DFT results

* YFeIrSi2 (I-4m2), (100) face, thickness t = 8.0 Å: DFT-r2SCAN net magnetization 0.36 μ_B/atom
* Mg2Ge2PSb3 (C2): DFT-r2SCAN directionally averaged hole effective mass (harmonic mean) 0.164 mₑ, Voigt–Reuss–Hill shear modulus 23.55 GPa, aggregate Young's modulus Y (VRH) 61.08 GPa, Poisson's ratio (Hill) 0.297, longitudinal sound velocity v_l (polycrystalline) 4.373 km s⁻¹, polycrystalline shear wave velocity 2.351 km s⁻¹
* V2Sn2S5Se3 (Pm), As_Se defect (site 2 of 3), 1-in-6 replacement: HSE06+D3(BJ) total magnetic moment per cell 5.1 Bohr magnetons, largest atomic spin magnetic moment 1.496 Bohr magnetons
* Au3Sb2 (P21/c), Cd_Au defect (6-fold site), 1-in-18 replacement: DFT-HSE06 density of electronic states g(E) within roughly 0.4 eV on either side of the Fermi level 0.282 states/eV per atom
* Cu2SiS3 (Imm2), (100) face, thickness t = 10.9 Å: MS0 theoretical E_g (direct) 0.989 eV; vs lab value: bulk Cu2SiS3 (Cc): band gap = 2.56 eV (powder)
* Mg2CdHgSe4 (I-42m): DFT-PBEsol K_0 49 GPa
* SbNSe (P21/c): HSE06+D3(BJ) theoretical energy gap 1.46 eV
* AuNiSb (F-43m), (110) face, thickness t = 10.6 Å: DFT-PBEsol work function φ 4.89 eV
* Mn2Pd3Au6 (C2/m), (001) face, thickness t = 9.8 Å: WC work function φ 4.85 eV
* Ba7CaPb16 (Pm): PET-MAD-S 1.6 (machine-learned potential) polycrystalline shear wave velocity 1.220 km s⁻¹, elastic Debye temperature θ_D 121.0 K
* SnGe2Se2Te (Cmc21), (100) face, thickness t = 8.7 Å: N12-SX theoretical E_g (direct) 1.256 eV
* Ru2Al3 (I4/mmm), Ag_Ru defect, 1-in-10 replacement: PBEsol+DMFT largest screened d-shell local moment in the paramagnetic phase 0.024 Bohr magnetons, maximum equal-time d-shell moment 1.371 Bohr magnetons
* Ca2MgS3 (Immm): HISS theoretical E_g (direct) 4.791 eV, directionally averaged hole effective mass (harmonic mean) 0.546 mₑ
* TaMnRuGa (F-43m), V_Mn (q = 0) defect, relative to the pure elements, supercell of 32 atoms: MACE-MPA-0 (machine-learned potential) defect formation energy 1.21 eV
* CoNi5Cu4 (P4/mmm), (110) face, thickness t = 3.5 Å: DFT-r2SCAN net magnetization 0.60 μ_B/atom
* WCr2 (Fd-3m), V_Cr (q = 0) defect, 24-atom host supercell, Cr-rich regime: DFT-PBEsol defect formation energy 1.93 eV
* SnGeSi2O8 (P2/m), V_O (q = 0) defect (next to 2 Si), relative to the pure elements, supercell of 48 atoms: DFT-PBEsol defect formation energy 4.05 eV
* Mg3Al2Se6 (R3), neutral Se vacancy (site 1 of 4), 33-atom cell, from the pure elements: DFT-PBEsol defect formation energy 3.46 eV
* CaLa2HfO6 (P21/c), (010) face, thickness t = 11.9 Å: SevenNet-l3i5 (machine-learned potential) surface energy 0.91 J m-2
* Hf5Zr2C3N4 (Cm), Ti_Zr defect (next to 3 C and 3 N), 1-in-6 replacement: DFT-PBEsol ΔE_sub 0.40 eV
* Ga2BP3 (P3m1), (11-20) face, thickness t = 5.4 Å: r2SCAN+D3(BJ)-ATM (remark: doubtful: the gap is so narrow that the bands may be crossed or inverted) theoretical energy gap 0.11 eV
* GaAl4N2P3 (Cm): DFT-PBEsol atomic volume 16.3 Å3/atom
* FeRhSe2 (P-4m2), free-standing 2D crystal, 3L: HSE06+D3(BJ) theoretical energy gap 0.00 eV
* InGa6Sb7 (P1), V_Sb (q = 0) defect (site 2 of 7), relative to the pure elements, supercell of 28 atoms: DFT-PBEsol defect formation energy 2.14 eV